[r2SCAN] tetragonal Pd2UGe2 [No. 139]: largest atomic moment = 2.56 μB, magnetisation = 0.00 T, size of the spin polarisation at Fermi level = 0.00 %, lead of parallel spins over the best other order = -55 meV per magnetic atom; vs experiment: ordered moment = 1.97 μB (powder, for U, 4.2 K, neutron diffraction)
[HSE06] Sr3Ga2O6 [R-3m]: magnetic moment = 0.0 μB per atom
[r2SCAN] tetragonal CuHf2Sb3 [No. 115]: density = 10.04 g/cm³, energy above competing phases = 52 meV/atom, cohesive energy = 4.46 eV/atom, states at Fermi level = 0.49 per eV per atom
[r2SCAN] hexagonal PbPd4Sb3 [No. 187], (10-11)-oriented surface: surface energy = 0.8 J/m²
[r2SCAN] Ti3NbN4 [Pm-3m], dilute Pd solute: heat of solution of Pd = 2.62 eV, heat of solution of Pd at saturation = 2.75 eV, change of volume by one atom of Pd = 4.8 Å³
[r2SCAN] tetragonal Hf5ScSi4 [No. 83]: formation energy = -0.8 eV per atom
[r2SCAN+rVV10] triclinic Al2Zn3Ag4 [No. 2]: density = 8.13 g/cm³, energy above competing phases = 12 meV/atom, cohesive energy = 2.84 eV/atom, states at Fermi level = 0.21 per eV per atom
[r2SCAN] orthorhombic Ga4Mg2Y [No. 71]: formation energy = -0.4 eV per atom
[r2SCAN+U] triclinic SnMn7Cu8O16 [No. 2]: calculated band gap = 0.0 eV
[r2SCAN+rVV10] tetragonal MoNb2O6 [No. 136]: volume = 12 Å³ per atom
[HSE06] triclinic Zr7O11N2 [No. 1]: calculated least direct gap = 4.59 eV, calculated band gap with spin-orbit coupling = 4.55 eV
[r2SCAN] FeNi2 [I41/amd], (116) surface: surface energy = 2.2 J/m²
[HSE06] tetragonal Sr8Sb4OF2 [No. 139]: calculated band gap = 1.5 eV
[r2SCAN] orthorhombic Mn2MoB4 [No. 71]: shear modulus = 205 GPa, Young's modulus = 488 GPa
[r2SCAN+rVV10] tetragonal AlGaBaS4 [No. 125], (100)-oriented surface: ionization energy = 6.5 eV
[r2SCAN] MnP-type palladium monosilicide: formation energy = -0.5 eV per atom; vs experiment: formation enthalpy = -57.8 kJ/mol
[r2SCAN] monoclinic monocalcium aluminate [No. 4], neutral O vacancy defect (Vac_O), O-rich: formation energy = 6.5 eV
[r2SCAN] monoclinic W3I7 [No. 15]: shear modulus = 5 GPa, Young's modulus = 12 GPa
[r2SCANh] M-yttrium niobate: calculated band gap = 5.0 eV; vs experiment: band gap = 4.1 eV
[r2SCAN+U+rVV10] VO2(B) [C2/m]: formation energy = -2.4 eV per atom; vs experiment: VO2 (distorted TiO2 type, P21/c): formation enthalpy = -718 kJ/mol
[r2SCAN] Na2CdTe2 [Ibam]: formation energy = -0.9 eV per atom
[PBEsol] orthorhombic copper zinc silicon selenide, neutral Cu vacancy defect (Vac_Cu): change of the net moment by a vacancy = 0.00 μB
[r2SCAN with spin-orbit coupling] sulvanite-type copper tantalum telluride: split-off energy of the valence edge in r2SCAN = 0.264 eV, spin splitting at the valence edge in r2SCAN = 0.000 meV, spin splitting at the conduction edge in r2SCAN = 44 meV, linear coefficient of the conduction edge's spin splitting in r2SCAN = 0.50 eV Å, share of Rashba's pattern in the conduction edge's spins in r2SCAN = 0.00 %
[r2SCAN] tetragonal Pd2Tb5Sb [No. 140]: volume = 26 Å³ per atom